Simulation summary

AgAlP2Se6 in C2 by r²SCAN and r²SCAN+rVV10 => refractive index for light polarized along z 2.215, refractive index for polarisation parallel to the a-axis 3.017, refractive index for light polarized along the b axis 3.023
Nd3CuSnS7 in P6_3 by r2SCAN meta-GGA => ordinary refractive index 2.669, n (E ∥ c) 2.614
Rb6HgSe4 in P6_3mc by r²SCAN and r²SCAN+rVV10 => ordinary refractive index 1.964, n (E ∥ c) 1.987
Ag3AsS3 in R3c by r2SCAN meta-GGA => ordinary refractive index 2.825, n (E ∥ c) 2.560 [experimental value: refractive index 2.7728 (proustite, single crystal, at 1530 nm, in the basal plane, 293 K), refractive index 2.79 (at 589 nm, along c)]
Mg2AlVO6 in R3 by r2SCAN meta-GGA => ordinary refractive index 2.214, n (E ∥ c) 2.209
NaBe4SbO7 in P63mc by r2SCAN meta-GGA => ordinary refractive index 1.767, n (E ∥ c) 1.764 [experimental value: refractive index 1.7822 (swedenborgite, single crystal, at 486 nm, in the basal plane), refractive index 1.77 (at 589 nm, along c)]
AgInSnSe4 in I-4 by r2SCAN meta-GGA => ordinary refractive index 2.797, n (E ∥ c) 2.817
Sr5CaAl2O8F2 in Fmm2 by r2SCAN meta-GGA => refractive index for polarisation parallel to the a-axis 1.791, refractive index for light polarized along the b axis 1.785, n (E ∥ c) 1.791
KNO3 in R3m by r2SCAN meta-GGA => ordinary refractive index 1.537, n (E ∥ c) 1.337 [experimental value: KNO3 (Pnma): refractive index 1.335 (at 589 nm, lower of two listed indices); KNO3 (orthorhombic nitre, Pnma): refractive index 1.44 (at 589 nm, mean refractive index)]
ZnInGaTe2Se2 in C2 by r2SCAN meta-GGA => refractive index for light polarized along the b axis 2.763, refractive index for light polarized at θ = 23° from z and φ = 180° from x 2.795, refractive index for light polarized at θ = 67° from z and φ = 0° from x 2.818
Nb2O2(Se2O5)(SeO3)2 in Pc by r2SCAN meta-GGA => refractive index for light polarized along the b axis 1.990, refractive index for light polarized at θ = 8° from z and φ = 180° from x 2.035, refractive index for light polarized at θ = 82° from z and φ = 0° from x 2.122
ZnIn3AsTe4 in P1 by r²SCAN and r²SCAN+rVV10 => refractive index for light polarized at θ = 7° from z and φ = 163° from x 3.049, refractive index for light polarized at θ = 83° from z and φ = −25° from x 3.065, refractive index for light polarized at θ = 89° from z and φ = 65° from x 3.079